Lattice constant a: calculated and measured

BaNd2ZnO5 (I4/mcm): calculated: r2SCAN+D4 6.755 Å; PBEsol 6.718 Å; r2SCAN+D3 6.747 Å; HSE06+D3 6.69 Å; HSE06 6.762 Å | expt.: 6.775 Å (diffraction); 6.76 Å (tetragonal, x-ray powder Rietveld refinement)
PbFCl-type LaSeF (P4/nmm): calculated: HSE06 4.134 Å; r²SCAN 4.153 Å | expt.: 4.138 Å (X-ray diffraction)
PbFCl-type BaHCl: calculated: PBEsol 4.344 Å; r²SCAN 4.401 Å; PBE 4.425 Å | expt.: 4.408 Å (diffraction); 4.394 Å (diffraction); 4.399 Å (PbFCl type)
Ca5Ge3 (I4/mcm): calculated: r²SCAN 7.69 Å | expt.: 7.716 Å (diffraction); 7.74 Å (Cr5B3 type, single crystal)
Nd2Fe2O3Se2 (I4/mmm): calculated: PBEsol 3.935 Å | expt.: 4.03 Å (powder X-ray diffraction)
spinel Co2TiO4 (Fd-3m): calculated: PBEsol 8.307 Å | expt.: 8.42 Å (spinel); 8.45 Å (cubic spinel, ceramic, slowly cooled from 1000 C, X-ray diffraction)
alpha-Zr (P63/mmc): calculated: PBE0 3.255 Å; r²SCAN 3.246 Å; BLYP 3.267 Å; PBEsol 3.184 Å; LDA 3.146 Å | expt.: 3.231 Å (α, hP2); 3.231 Å (α, hexagonal)
Pb2OF2 (P42/nmc): calculated: PBEsol 8.155 Å; HSE06 8.294 Å | expt.: 8.155 Å (single crystal, X-ray diffraction)